First-principles data

According to r2SCAN, cubic Sr₂CoH₆ (Fm3̄m) has a volume per atom of 11.2 Å^3/atom.
At the rev-vdW-DF2 level, orthorhombic Rb₂Cu₂GeS₄ (C222) shows a volume per atom of 22.2 Å^3/atom.
According to PBE+D3, orthorhombic NbO₂Cl (Pnma) has a volume per atom of 18.5 Å^3/atom.
At the r2SCAN+U level, Tl2NiPtO6 (R3) shows a volume per atom of 11.9 Å^3/atom.
At the r2SCAN level, tetragonal CaNi₂Zn₂ (I4/mmm) shows a volume per atom of 16.1 Å^3/atom.
According to r2SCAN+rVV10, orthorhombic HfSnS₃ (Pnma) has a volume per atom of 23.7 Å^3/atom. As measured, HfSnS3 (Pnma) has a volume of 23.42 Å³/atom (diffraction).
According to r2SCAN, tetragonal KBe₄As₃ (P4/mmm) has a volume per atom of 17.4 Å^3/atom.
According to HSE06+D3, AgGe2P3 (Imm2) has a volume per atom of 20.1 Å^3/atom.
At the r2SCAN level, tetragonal MgAg₇ (P4/mmm) shows a volume per atom of 17.5 Å^3/atom.
According to r2SCAN, tetragonal Ba₂Mg₂Hg (I4/mmm) has a volume per atom of 37.8 Å^3/atom.
According to r2SCAN+rVV10, orthorhombic K₂AgCl₃ (Imm2) has a volume per atom of 26.6 Å^3/atom.
At the r2SCAN level, monoclinic BiNbO₄ (C2/c) shows a volume per atom of 13.9 Å^3/atom. As measured, BiNbO4 (P-1) has a volume of 13.55 Å³/atom (diffraction).
At the r2SCAN+rVV10 level, rhombohedral Cs₆PtPb₈ (R3̄) shows a volume per atom of 45.6 Å^3/atom.
According to r2SCAN, cubic SrCl₂ has a volume per atom of 28.5 Å^3/atom. Experimentally, it has a volume of 28.30 Å³/atom (diffraction).
According to HSE06+D3, monoclinic Zn(NH₃)I (C2/m) has a volume per atom of 17.6 Å^3/atom.
According to r2SCAN, rhombohedral Li₇BiO₆ (R3m) has a volume per atom of 10.6 Å^3/atom.